Calculated properties

Task: estimate the HSE06 hybrid DFT result for tetragonal La3Ni2S6 in I4/mmm, tetragonal (+1.2% isotropic strain within the (001) plane) (remark: doubtful: this method may have relaxed the cell to another structure than the given one).
Answer: near-Fermi-level density of states (DOS, window half-width ≈ 0.4 eV) 0.170 states/eV per atom

Q: What does GGA-PBEsol give for Nb3Mo13 in Amm2 (remark: doubtful)?
A: The near-Fermi-level density of states (DOS, window half-width ≈ 0.4 eV) is 0.511 states/eV per atom.

Task: estimate the GGA-PBEsol result for trigonal In2Al4N3As3 in P3m1, trigonal.
Answer: near-Fermi-level density of states (DOS, window half-width ≈ 0.4 eV) 0.120 states/eV per atom

Task: estimate the GGA-PBEsol result for orthorhombic CaCu2O3 in Pmmn, orthorhombic.
Answer: average volume per atom 12.1 A^3/atom

Q: What does GGA-PBEsol give for LuOF in R-3m (on the lattice of TbOF)?
A: The average nearest-neighbor distance is 2.304 Å and the mean Lu-site bond distance (CN = 8) is 2.357 Å.

Task: estimate the r2SCAN meta-GGA result for LuAlH6 in R-3m (at 4 GPa) (remark: doubtful).
Answer: harmonic mean of the directional hole effective masses 0.456 m_0

Q: What does DFT-LDA give for cubic ScAg4Sn in F-43m, cubic (remark: doubtful: it includes the strain energy of another functional's geometry)?
A: The formation energy per atom is -0.11 eV atom⁻¹.

Q: What does BLYP give for orthorhombic Ta3C in Cmcm, orthorhombic?
A: The near-Fermi-level density of states (DOS, window half-width ≈ 0.2 eV) is 0.474 states/eV per atom.

Task: estimate the GGA-PBEsol result for tetragonal MgPb4SSe4 in I4/m, tetragonal (pressurized to 6 GPa).
Answer: electron effective mass 0.18 m_0

Q: What does HSE06 hybrid DFT give for scheelite GdNbO4?
A: The net spin moment is 1.17 Bohr magnetons per atom.

Q: What does HSE06+D3 give for C16H16N2S4 in P-1?
A: The lattice parameter a is 5.922 Å, the lattice constant b is 8.240 Å, the unit cell dimension c is 9.152 Å, the crystal density is 1.455 g cm⁻³, the average nearest-neighbor distance is 1.199 Å and the smallest first-neighbour distance of sulfur is 1.637 Å.

Q: What does r²SCAN+rVV10 give for NiAs-type NbS?
A: The average volume per atom is 15.7 A^3/atom.
In the lab, NbS (P63/mmc) shows a volume of 15.42 Å³/atom (diffraction).